When Ga3InS2Se2 (P3m1, #156) is calculated with PBE+D3(BJ), the electron band mass is 0.14 m0. When HgMg2O4Zn (Amm2, #38) is calculated with DFT-PBEsol, the electron band mass is 0.20 m0. We ran DFT-PBE on Na2ZnSe2 (Ibam) (on the lattice of Na2ZnS2) and found that its electron band mass is 0.19 m0. We ran DFT-r2SCAN on AlAsInP (R3m, #160) (-1.5% biaxial strain in the (0001) plane) and found that its electron band mass is 0.32 m0. We ran DFT-PBEsol on a sheet of SnBi2Te4 and found that its electron band mass is 0.10 m0. We ran DFT (LDA) on MgSnS2 (P4/nmm) and found that its electron band mass is 0.58 m0. We ran WC on cubic O3SnSr (Pm-3m, #221) (at 4 GPa) and found that its electron band mass is 0.18 m0. We ran DFT-PBEsol on F6InY (P4/mmm, #123) and found that its electron band mass is 0.57 m0. When a two-dimensional crystal of Ge2S3Se5Sn2 (-1.2% biaxial strain in its plane) is calculated with DFT (LDA) (remark: doubtful: the gap is so narrow that the bands may be inverted), the electron band mass is 0.37 m0. When LuScSe7Si2 (C2, #5) (at 8 GPa) is calculated with TPSS, the electron band mass is 0.44 m0. We ran DFT-PBEsol on GeO8SiSn2 (P2, #3) and found that its electron band mass is 0.23 m0. We ran WC on InO3Sc (R3c, #161) and found that its electron band mass is 0.39 m0. When ordered Sn0.5Si0.5O2 (I4_1md, #109) (+1% uniaxial strain along [001], other dimensions held) is calculated with PBE+D3(BJ), the electron band mass is 0.25 m0. When N3Na3W (Cc, #9) is calculated with DFT-PBE, the electron band mass is 0.81 m0. We ran DFT (LDA) on GeN4SnZn2 (Pc, #7) (-0.75% uniaxial strain along [001]) (remark: doubtful: the differences between the cells may be largely numerical noise or rounding) and found that its electron band mass is 0.10 m0. When Al2BiLaO6 (R32, #155) (+3.38% shear strain between [1-100] and [0001]) is calculated with DFT-PBEsol (remark: doubtful: the cells may differ in a second way, such as a distortion that only some of them made, so their differences needn't come from the stated change), the electron band mass is 0.34 m0. When O4SiTi (F-43m, #216) (on the lattice of SnSiO4) is calculated with DFT (LDA), the electron band mass is 3.78 m0. When AgSeTeY (R3m, #160) is calculated with PBE+D3(BJ), the electron band mass is 0.73 m0. In experiments on unstrained TiO2 (anatase, I41/amd), the electron mass is 1 m_e (single crystal). When rutile TiO2 (P42/mnm) (+3% biaxial strain in the (001) plane) is calculated with DFT (LDA) (remark: doubtful), the electron band mass is 0.81 m0. We ran DFT-r2SCAN on a two-dimensional crystal of ordered W0.5Mo0.5Se2 (+3% biaxial strain in its plane) and found that its electron band mass is 0.36 m0. When ScLuGa2O6 (P-3m1) (on the lattice of ScLuAl2O6) is calculated with DFT-PBE, the electron band mass is 0.37 m0. We ran DFT-PBE on ordered Mg0.5Zn0.5O (P3m1, #156) (+1% biaxial strain in the (0001) plane) and found that its electron band mass is 0.26 m0. When Ge2HfO8Zr (C2/m, #12) (on the lattice of HfZrTi2O8) is calculated with vdW-DF2 (remark: doubtful), the electron band mass is 0.89 m0. When Hf2O8SiSn (Cmm2, #35) (+1.5% biaxial strain in the (010) plane, other dimensions held) is calculated with mBJ, the electron band mass is 0.55 m0. When Hf2NaO6Sc (I-42m, #121) (at 16 GPa) is calculated with optB86b-vdW (remark: doubtful), the electron band mass is 3.55 m0. We ran DFT-PBEsol on O3SrZr (I4/mcm, #140) (on the lattice of BaZrO3) and found that its electron band mass is 0.63 m0. When Cd4Mg2S5Se (P3m1, #156) is calculated with DFT-PBEsol, the electron band mass is 0.15 m0. When Ga2O3 (alpha (corundum, rhombohedral), R-3c) is measured, the electron mass is 0.316 m_e (film, along c, infrared ellipsometry). When alpha-Ga2O3 (+0.5% biaxial strain in the (0001) plane) is calculated with DFT-PBE, the electron band mass is 0.20 m0. When HfO6Pb2Ti (Amm2, #38) is calculated with AM05 (remark: doubtful), the electron band mass is 1.03 m0. We ran DFT-PBE on cotunnite (Cl2Pb) (Pnma, #62) (+1.2% biaxial strain in the (010) plane) and found that its electron band mass is 1.10 m0. When Al8As7Bi (Pmm2, #25) is calculated with DFT-PBE (remark: doubtful), the electron band mass is 0.30 m0. When Al2LuO6Y (Fm-3m, #225) is calculated with DFT-PBEsol, the electron band mass is 0.44 m0.